DFT results

[MACE-MPA-0+D3(BJ) (machine-learned potential)] VSnS4 (P3m1): bulk elastic modulus = 45 GPa
[MACE-MPA-0 (machine-learned potential)] AgMgAsS3 (Cc): bulk elastic modulus = 35 GPa
[PET-OMAD-S+D3(BJ) (machine-learned potential)] Cs2TeCl3Br3 (R3m): bulk elastic modulus = 16 GPa
[PBE+D3(BJ)] ZrPtS4 (P2/c): bulk elastic modulus = 38 GPa
[LDA] Sc2AlN3 (I-4m2): bulk elastic modulus = 169 GPa
[r2SCAN] FeSi-type RuSi (P213): bulk elastic modulus = 223 GPa
[PBE] Mg2C2O3S3 (C2): bulk elastic modulus = 35 GPa
[PET-MAD-S 1.6 (machine-learned potential)] BeCdSeTe (P3m1): bulk elastic modulus = 51 GPa
[PET-OMat-S (machine-learned potential)] IrV2RuO6 (R3): bulk elastic modulus = 208 GPa
[PBEsol] LiPd2Sb (Fm-3m): bulk elastic modulus = 124 GPa
[PBE] PtZn (P4/mmm), on the lattice of NiZn: bulk elastic modulus = 427 GPa
[r2SCAN+D3(BJ)] 2H-indium(III) arsenide: bulk elastic modulus = 59 GPa; vs observed: InAs (F-43m): bulk modulus = 58 GPa (300 K)
[PET-OMat-S (machine-learned potential)] Ga5AlN5Sb (P3m1) (remark: doubtful: the cell is unstable against strain in DFT): bulk elastic modulus = 99 GPa
[PBE] TiAs (titanium arsenide) (Fm-3m): bulk elastic modulus = 116 GPa
[MACE-MPA-0+D3(BJ) (machine-learned potential)] Hg3S2Se (C2): bulk elastic modulus = 26 GPa
[MACE-MPA-0 (machine-learned potential)] Ni4SiGe3 (R3): bulk elastic modulus = 140 GPa
[SevenNet-0 (machine-learned potential)] ThRu2Ge2 (I4/mmm): bulk elastic modulus = 144 GPa
[r2SCAN+D3(BJ)-ATM] GaBNP (P3m1): bulk elastic modulus = 174 GPa
[PBEsol] Na2PdAs2 (Cmcm): bulk elastic modulus = 29 GPa
[PBE] face-centered cubic ruthenium metal: bulk elastic modulus = 318 GPa; vs observed: Ru (P63/mmc): bulk modulus = 314 GPa (single crystal, 295 K)
[PBEsol] ZrGeO4 (zirconium germanate) (Cmmm): bulk elastic modulus = 218 GPa; vs observed: ZrGeO4 (I41/a): bulk modulus = 238 GPa (high-pressure angle-dispersive powder X-ray diffraction)
[MACE-MPA-0+D3(BJ) (machine-learned potential)] Ga4AlAs5 (I-4m2): bulk elastic modulus = 77 GPa
[PET-OMAD-S+D3(BJ) (machine-learned potential)] Sn4S7Se (Pm): bulk elastic modulus = 44 GPa
[PBE] NiPd3 (Pm-3m), on the lattice of Al3Ni: bulk elastic modulus = 178 GPa
[PET-OMat-S (machine-learned potential)] In7P4As3 (R3m): bulk elastic modulus = 53 GPa
[r2SCAN] AgAl (R-3m): bulk elastic modulus = 102 GPa
[PBEsol] In2SeS (Pmn21): bulk elastic modulus = 32 GPa
[MACE-MPA-0 (machine-learned potential)] MgZnS2 (P-4m2): bulk elastic modulus = 64 GPa
[PBE] FeSe (P63mc) (remark: not the ground state): bulk elastic modulus = 40 GPa; vs observed: FeSe (tetragonal, P4/nmm): bulk modulus = 30 GPa (high-pressure X-ray diffraction)
[PET-OMat-S (machine-learned potential)] TiMoNi4 (F-43m): bulk elastic modulus = 197 GPa
[MACE-MPA-0+D3(BJ) (machine-learned potential)] In5AlN4P2 (Cm): bulk elastic modulus = 102 GPa
[GFN1-xTB (tight binding)] GaAlP2 (P-4m2): bulk elastic modulus = 69 GPa